DFT results

Calculations on the (100) surface plane of In2AlAs2Sb (Imm2) (thickness t = 4.3 Å) with PW91 (remark: doubtful: it includes the strain energy of another functional's geometry) yield a surface energy per unit area of 0.4 J/m².
With DFT (PBE), we obtain for the neutral Cu interstitial (Cu_{i}) in ordered AlP0.5Sb0.5 (P-4m2) (supercell of 32 atoms) a maximum displacement of a host atom from its unrelaxed position of 0.118 angstrom.
With WC, we obtain for the (100) surface plane of BaCa2As2 (Cmc2_1) (thickness t = 4.6 Å) (remark: doubtful: it includes the strain energy of another functional's geometry) a surface energy per unit area of 0.7 J/m².
With PBE+D3(BJ), we obtain for an atomically thin sheet of MoSTe (P-3m1) (2 layers thick) a cleavage energy of 0.5 J/m².
With DFT (PBEsol), we obtain for HfTiGe2 (Amm2) an average DOS within approximately ±0.2 eV of the Fermi level of 0.457 states/eV per atom and an average electron speed at the Fermi level of 3.941 10⁵ m/s.
In the lab, AlRu (Pm-3m) shows a formation enthalpy of -124 kJ/mol (give or take 0.017, by direct synthesis calorimetry). With MACE-MPA-0 (machine-learned potential), we obtain for B2 AlRu (Pm-3m) a formation enthalpy of -0.7 eV per atom.
With DFT (LDA), we obtain for NaYF4 (R-3m) a calculated minimum direct energy gap of 6.808 eV.
Calculations on MgGeSi2O6 (R3) with DFT (LDA) yield a formation enthalpy of -2.6 eV per atom.
With PBE+D3(BJ), we obtain for an atomically thin sheet of MoSeTe (Cm) (2 layers thick) a cleavage energy of 0.6 J/m².
Calculations on Ta2Nb4O15 (Cm) with MACE-MPA-0 (machine-learned potential) yield a transverse sound velocity v_t of the polycrystalline aggregate of 2.318 km s⁻¹ and a Debye temperature from elastic wave velocities of 326.9 K.
With DFT (PBEsol), we obtain for a neutral Ta-on-Cr antisite defect (Ta_{Cr}) in CrTaO4 (Cmmm) (-3% biaxial strain in the (001) plane ({001} in the parent tetragonal cell), 24-atom supercell) (remark: doubtful: the moment doesn't fit the electron count, so bands are partly filled on this k-mesh) a calculated occupied-unoccupied gap of 0.000 eV.
With MACE-MPA-0 (machine-learned potential), we obtain for hexagonal YPdAl (P-62m) a mean atomic volume of 20 Å3/atom.
With DFT (PBE), we obtain for the (001) surface of Ba2HfO4 (I4/mmm) (6.8 Å film) an electron affinity of 1.1 eV.
Calculations on WMoS2Te2 (Cm) with HSE06@PBE yield a calculated minimum direct energy gap of 1.371 eV.
With DFT (r2SCAN), we obtain for GeSb2Te4 (R-3m) a mean atomic volume of 30 Å3/atom.
Measurements on PdSe2 (Pbca) find a volume of 21.20 Å³/atom (diffraction). With DFT (PBE), we obtain for cubic PdSe2 a mean atomic volume of 21 Å3/atom.
Calculations on the (100) surface of VCo3 (I4/mmm) (5.2 Å film) with DFT (LDA) (remark: doubtful) yield a net spin moment of 0.5 μB per atom.
Calculations on the (100) surface of TiGaSb (Fdd2) (5.3 Å film) with rev-vdW-DF2 yield an average DOS within approximately ±0.2 eV of the Fermi level of 0.779 states/eV per atom.
With hybrid DFT (HSE06), we obtain for K2CdZnBi2 (P-6m2) a calculated band-gap energy of 0.0 eV.
Calculations on the (010) surface plane of NbW2Mo3 (Amm2) (thickness t = 9.0 Å) with DFT (PBE) yield an average DOS within approximately ±0.2 eV of the Fermi level of 0.764 states/eV per atom.
With DFT (PBE), we obtain for moncheite (PtTe2) an average DOS within approximately ±0.2 eV of the Fermi level of 0.402 states/eV per atom.
With DFT (PBE), we obtain for a film, in (001) orientation, of Ta2NbGe6 (approximately 14 Å in thickness, {0001}-oriented in the parent hexagonal frame, titanium in place of the outermost tantalum) an average DOS within approximately ±0.2 eV of the Fermi level of 0.679 states/eV per atom.
Calculations on Ge2N2O (Cmc2_1) with MACE-MPA-0 (machine-learned potential) yield an isotropic shear modulus μ (Hill approximation) of 50.53 GPa, an E_Hill of 125.6 GPa, a Poisson's ratio (Voigt–Reuss–Hill average) of 0.243, a longitudinal wave velocity of the polycrystalline aggregate of 5.787 km s⁻¹, a transverse sound velocity v_t of the polycrystalline aggregate of 3.373 km s⁻¹ and a Debye temperature from elastic wave velocities of 460.5 K.
Calculations on Ta2Nb4N3 (C2/m) with DFT (PBE) yield a mean Nb–neighbor distance (3 nearest neighbors) of 2.171 angstrom and a mean Ta–neighbor distance (3 nearest neighbors) of 2.158 angstrom.
Calculations on Ta at the Mo position (Ta_{Mo}) in 2H-MoS2 (site fraction 1/8) with optB88-vdW yield a calculated width of the largest electronic gap close to E_F of 0.538 eV and a calculated occupied-unoccupied gap of 0.000 eV.
With vdW-DF-cx, we obtain for Ta at the Zr position (Ta_{Zr}) in C15 ZrMo2 (site fraction 1/8) an average DOS within approximately ±0.4 eV of the Fermi level of 0.637 states/eV per atom.
Calculations on the (010) surface plane of Mn3As2 (C2/m) (thickness t = 3.5 Å) with DFT (r2SCAN) yield a calculated band-gap energy of 0.0 eV.
Calculations on the neutral F interstitial (F_{i}) in alpha-BeO (supercell of 36 atoms) with DFT (LDA) yield a M_tot per cell of 1 Bohr magnetons and a largest atomic spin magnetic moment of 0.544 Bohr magnetons.
Calculations on a neutral Li-on-Mg antisite defect (Li_{Mg}) in ordered LiMg0.5Zn0.5Ag2 (R-3m) (supercell of 32 atoms) with DFT (r2SCAN) yield an average DOS within approximately ±0.4 eV of the Fermi level of 0.291 states/eV per atom.
With SCAN, we obtain for FeW (Pm-3m) (remark: doubtful: it includes the strain energy of another functional's geometry) a ΔE_mix vs. Im-3m W and Im-3m Fe of 202.4 meV per atom.
Calculations on ordered In0.5Ga0.5N (P-4m2) (biaxially strained by -0.5% in the ordered crystal's own (001) plane) with DFT (PBEsol) yield a cell parameter a of 3.320 angstrom and a c of 4.810 angstrom.
Calculations on a film, in (10-10) orientation, of NbN (approximately 8 Å thick, with Ta on the outermost Nb sites) with DFT (LDA) yield a work function φ of 4.2 eV.